Simulation summary

[PBEsol] Sn2AuPd3 (space group No. 164), -1% strain applied along the [1-100] axis: volume per atom = 17.0 A^3/atom
[EAM (force field)] Ni2Co2Fe3 (space group No. 8), biaxial ε_∥ = +3%, (010) plane: volume per atom = 11.8 A^3/atom
[PBE] NiCoGeSi (space group No. 4): volume per atom = 12.0 A^3/atom
[GFN1-xTB (tight binding)] HfZr3S2Se6 (space group Pm), -3% uniaxial strain along [010] (remark: doubtful: it relaxed to a cell whose proportions differ from the given one's by over 8%): volume per atom = 23.7 A^3/atom
[PBE] Fe4Au2Ge2Si5 (space group C2/m): volume per atom = 14.3 A^3/atom
[PET-OMat-S (machine-learned potential)] ordered Cd0.5Zn0.5O (space group No. 156), biaxial ε_∥ = +1.5%, (0001) plane: volume per atom = 14.9 A^3/atom
[PBEsol] CrCoBr4 (space group Cmmm), at 4 GPa: volume per atom = 21.0 A^3/atom
[LDA] Sr2InTaO6 (space group P4/mmm): volume per atom = 13.3 A^3/atom; vs experimental value: Sr2InTaO6 (C2/m): volume 13.61 Å³/atom (diffraction)